How well do first-principles methods describe LiInMo2O8 (P21/c)?

### Volume
| source | value | notes |
|---|---|---|
| r²SCAN | 14.87 Å³/atom | calculated |
| measured | 14.73 Å³/atom | diffraction |